orthorhombic MgZrTiO5 (Amm2) was studied in r2SCANh, where its calculated electronic band gap equals 4.34 eV.

Within GLLB-SC, trigonal SiGe5C6 (P31m) is found to have a calculated electronic band gap of 1.17 eV.

Within DFT-PBEsol, orthorhombic LiAgF2 (Pmn2_1) is found to have a calculated electronic band gap of 1.16 eV.

Within DFT-PBE, delafossite PdCoO2 (11-20) (R-3m) (film thickness 7.2 Å) is found to have a calculated electronic band gap of 0.00 eV. As measured, bulk PdCoO2 (R-3m) has a band gap of 0 eV (a metal, no gap).

A sheet of MoSSe (P-3m1) (2 layers) was studied in DFT (LDA), where its calculated electronic band gap equals 1.18 eV. Experimentally, MoSSe (P3m1) has a band gap of 1.96 eV (film, 1 layer, 13 K, scanning tunnelling spectroscopy).

tetragonal BaO2 was studied in HSE06@PBE, where its calculated electronic band gap equals 3.95 eV.

Within DFT-r2SCAN, tetragonal AuIn (1 1 0) (P4/mmm) (film thickness 8.0 Å) is found to have a calculated electronic band gap of 0.00 eV. Measurements on bulk AuIn (phase not stated) find a band gap of 0 eV (a metal, no gap).

orthorhombic ordered Si0.5Ge0.5 (0 0 1) (Pmma) (16.5 Å layer with hydrogen surface passivation) was studied in HSE06@PBE, where its calculated electronic band gap equals 1.37 eV. Experiment gives Si0.5Ge0.5 (alloy, amorphous) an optical gap of 1.45 eV (film, hydrogenated a-Si,Ge:H, about 50 at.% Ge, glow discharge, Tauc plot).

The (1 1 0) facet of stishovite (SiO2) (film thickness 8.9 Å) was studied in HSE06@PBE, where its calculated electronic band gap equals 5.43 eV. As measured, bulk SiO2 (P42/mnm) has an optical gap of 8.75 eV (single crystal, 290 K, optical absorption threshold).

Within DFT-HSE06, trigonal VBGe2 (P3m1) is found to have a calculated electronic band gap of 0.00 eV.

The (0 0 1) facet of argutite (GeO2) (film thickness 5.8 Å) was studied in HSE06@PBE, where its calculated electronic band gap equals 4.23 eV. In the lab, bulk GeO2 (rutile, P42/mnm) shows a band gap of 4.68 eV.

Within DFT-PBE, the (010) surface of TaNbO5 (P21/m) (7.7 Å film) is found to have a calculated electronic band gap of 2.35 eV.

hexagonal ordered KBeAs0.5P0.5 (P-6m2) was studied in HSE06@PBE, where its calculated electronic band gap equals 1.62 eV.

trigonal ScGaAlN3 (11-20) (P3m1) (film thickness 9.2 Å) was studied in HSEsol, where its calculated electronic band gap equals 2.10 eV.

monoclinic BaPSe3 (0 1 0) (P2_1/c) (film thickness 16.3 Å) was studied in DFT-HSE06, where its calculated electronic band gap equals 0.00 eV.

A sheet of Bi2OS2 (P4/nmm) (2 layers) was studied in HSE06@PBE, where its calculated electronic band gap equals 1.05 eV. In experiments on bulk Bi2OS2 (tetragonal layered, CeOBiS2 type, P4/nmm), the band gap is 0.99 eV (powder, diffuse reflectance).